Calculated properties

La₂IrIn₈ [P4/mmm, No. 123], (001) plane strained biaxially by +2.4% by r2SCAN meta-GGA → cell length a 4.845 angstrom, c 12.21 angstrom, mass density 8.042 g/cm3, avg. NN distance r_NN 3.108 angstrom, minimum first-shell distance around La 3.318 angstrom, longest center-to-vertex distance in the La coordination polyhedron 3.712 angstrom; vs expt.: unstrained La2IrIn8 (P4/mmm): a = 4.706, c = 12.312 Å (293 K, diffraction)
bcc caesium by r2SCAN meta-GGA → cell length a 6.267 angstrom, mass density 1.793 g/cm3, avg. NN distance r_NN 5.427 angstrom, minimum first-shell distance around Cs 5.427 angstrom, longest center-to-vertex distance in the Cs coordination polyhedron 5.427 angstrom; vs expt.: a = 6.05 Å (bcc, equilibrium value at absolute zero), density = 1.903 g/cm³ (bcc, 293 K)
klockmannite cupric selenide by DFT-LDA → cell length a 3.917 angstrom, c 17.01 angstrom, mass density 6.282 g/cm3, avg. NN distance r_NN 2.322 angstrom, minimum first-shell distance around Se 2.261 angstrom, longest center-to-vertex distance in the Se coordination polyhedron 2.411 angstrom; vs expt.: a = 3.94, c = 17.26 Å (hexagonal), density = 6 g/cm³
Te₂SO₉ [Cmmm, No. 65] by DFT (PBE) → cell length a 7.138 angstrom, b-axis lattice constant 12.04 angstrom, c 3.801 angstrom, mass density 4.385 g/cm3, avg. NN distance r_NN 1.801 angstrom, minimum first-shell distance around Te 1.900 angstrom
Bi2InSbTe6 [R3m], +2.4% biaxial strain in the (0001) plane by PBE+D3(BJ) → cell length a 4.430 angstrom, c 57.76 angstrom, mass density 7.206 g/cm3, avg. NN distance r_NN 3.063 angstrom, minimum first-shell distance around Te 2.942 angstrom, longest center-to-vertex distance in the Te coordination polyhedron 3.254 angstrom
CuNiVF₆ [P4₂nm, No. 102] by PBE+U → cell length a 4.800 angstrom, c 9.607 angstrom
W₂MoS₆, two-dimensional (2D) nanosheet, uniaxially strained in-plane by +1.6%, normal to a shortest lattice vector by DFT (PBEsol) → cell length a 3.133 angstrom, b-axis lattice constant 16.59 angstrom, avg. NN distance r_NN 2.396 angstrom, z_max − z_min of the atomic positions 3.121 angstrom, minimum first-shell distance around S 2.393 angstrom, longest center-to-vertex distance in the S coordination polyhedron 2.413 angstrom
ordered Mg₀.₈Zn₀.₂O [R-3m, No. 166] by DFT (PBEsol) → cell length a 2.988 angstrom, c 36.52 angstrom, mass density 4.279 g/cm3, avg. NN distance r_NN 2.106 angstrom, minimum first-shell distance around O 2.093 angstrom, longest center-to-vertex distance in the O coordination polyhedron 2.136 angstrom
Sc2Ge2Te5 [P-3m1], at 2 GPa by rev-vdW-DF2 → cell length a 4.111 angstrom, c 16.74 angstrom, mass density 5.920 g/cm3, avg. NN distance r_NN 2.887 angstrom, minimum first-shell distance around Sc 2.823 angstrom, longest center-to-vertex distance in the Sc coordination polyhedron 3.025 angstrom
Zn₃S₂Te [I-4m2, No. 119], (001) plane strained biaxially by -3% by DFT (PBE) → cell length a 3.916 angstrom, c 17.54 angstrom, mass density 4.789 g/cm3, avg. NN distance r_NN 2.409 angstrom, minimum first-shell distance around Zn 2.371 angstrom, longest center-to-vertex distance in the Zn coordination polyhedron 2.599 angstrom
Ba3Ga3Si2NbO14 [P321] by DFT (PBEsol) → cell length a 8.506 angstrom, c 5.182 angstrom, mass density 5.085 g/cm3, avg. NN distance r_NN 1.857 angstrom; vs expt.: a = 8.511, c = 5.194 Å (single crystal, 296 K, single-crystal X-ray diffraction)
BaSrNb₂O₆ [P4/mmm, No. 123], at 10 GPa by r2SCAN meta-GGA → cell length a 4.004 angstrom, c 8.004 angstrom, mass density 6.556 g/cm3, avg. NN distance r_NN 2.158 angstrom
LaCo₃B₄O₁₂ [R32, No. 155], (0001) plane strained biaxially by +2% by DFT (PBEsol) → cell length a 9.530 angstrom, c 7.158 angstrom, mass density 4.875 g/cm3, avg. NN distance r_NN 1.512 angstrom, minimum first-shell distance around B 1.369 angstrom, longest center-to-vertex distance in the B coordination polyhedron 1.417 angstrom
Ba2CoAlF9 [P21] by PBE+U → cell length a 5.709 angstrom, b-axis lattice constant 7.426 angstrom, c 9.001 angstrom, β angle of the conventional unit cell 91.00 °
MgCdHF3 [Cmcm], at 12 GPa by DFT (PBEsol) → cell length a 6.715 angstrom, b-axis lattice constant 6.132 angstrom, c 6.409 angstrom, mass density 4.901 g/cm3, avg. NN distance r_NN 1.836 angstrom, minimum first-shell distance around H 1.706 angstrom
LuMn2O4 [I41/a] by PBE+U → cell length a 5.658 angstrom, c 9.735 angstrom